[MACE-MPA-0 (machine-learned potential)] Mg3BN3 in P63/m: cell volume per atom = 10.3 Å³ per atom; vs measured: Mg3BN3 (P63/mmc): volume 12.46 Å³/atom (diffraction)